Simulation summary

| Crystal | Symmetry | System | Method | Conduction band minimum below the vacuum level [eV] | observed |
|---|---|---|---|---|---|
| zinc-blende CdS (110) surface | - | 18.7 Å thick | RPBE | 4.4 | CdS (P63mc): electron affinity 4.8 eV (single crystal, photoemission) |
| Cd3ZnS2Se2 (11-20) surface | R3m, no. 160 | 8.2 Å thick | PBE+D3 | 4.0 | - |